AlInO3 [R3c], (11-20) surface, 5.2 Å film / PBEsol / calculated smallest direct gap: 1.658 eV
LiC [Immm], (100) surface, 10.9 Å film / r2SCAN / electron affinity: 2.60 eV
AlNbN2 [R-3m], (11-20) surface, 7.2 Å film / r2SCAN / calculated band gap: 0.00 eV
In2Al3As5 [C2] / PBEsol / calculated band gap: 0.95 eV
ZrGeO4 [I41/a], (001) surface, 5.3 Å film / PBE0@PBE / calculated band gap: 6.07 eV
LaLuY2O6 [Pm] / vdW-DF (remark: doubtful: it includes the strain energy of another functional's geometry) / energy of formation: -3.81 eV per atom
rutile CrO2, (100) surface, 6.6 Å film / PBEsol / surface energy: 1.17 J/m²
GaTeCl [Pnnm], sheet, 3 layers / r2SCAN+D3(BJ)-ATM / electron affinity: 4.21 eV
HfTi2VO8 [Pm], neutral Hf-on-Ti antisite defect (Hf_Ti) (site 2 of 2), 24-atom cell / r2SCAN / net spin moment of the cell: 2 μB / largest spin moment on one atom: 0.794 μB
HfZrSn2S8 [C222] / PBEsol / volume: 26.0 Å³ per atom
MgMn2Ir [Ama2], (100) surface, 9.0 Å film / MACE-MPA-0 (machine-learned potential) (remark: not the ground state) / surface energy: 1.27 J/m²
GaAlAsSb [R3m], Pb-on-Al substitution (PbAl), 1 in 7 / r2SCAN / substitution energy: 1.47 eV
HfTaTiRuO8 [P-1] / LAK / largest spin moment on one atom: 0.859 μB
Zr2Ta3 [R-3m], (0001) surface, 9.8 Å film / RPBE / calculated band gap: 0.00 eV
Ba2ZrSnO6 [P4/mmm], neutral Zr vacancy (VZr), 40-atom cell, from the pure elements / WC (remark: doubtful: it includes the strain energy of another functional's geometry) / defect formation energy: 16.32 eV
ZrNF [F-43m] / PBE (remark: doubtful: it includes the strain energy of another functional's geometry) / energy of formation: -2.28 eV per atom
ordered Sn0.5Ge0.5O2 [P21/c] / TPSS (remark: doubtful: it includes the strain energy of another functional's geometry) / energy of formation: -1.72 eV per atom
BiSbTe3 [R3m], 2D sheet, 1 layer / HSE06@PBE (remark: doubtful) / ionization potential: 5.29 eV
diamond cubic Si [Fd-3m] / AM05 / calculated band gap: 0.53 eV [experimental value: band gap = 1.1 eV (diamond structure, 0 K)]
C54 TiSi2 [Fddd], (001) surface, 10.6 Å film / PBEsol / density of states within about 0.2 eV of the Fermi level: 0.563 states/eV per atom
ordered Ta0.5Nb0.5C [P4/mmm] / PBEsol / lowest optical phonon at the zone centre (negative if imaginary): 183.8 cm⁻¹
rutile HfO2 [P42/mnm], (001) surface, 8.0 Å film / HSE06@PBE / ionization potential: 6.44 eV
NaCrSe2 [R-3m], (11-20) surface, 3.7 Å film / PBEsol / surface energy: 0.52 J/m²
zinc-blende GaP [F-43m] / AM05 / volume: 20.5 Å³ per atom [experimental value: volume = 20.24 Å³/atom (diffraction)]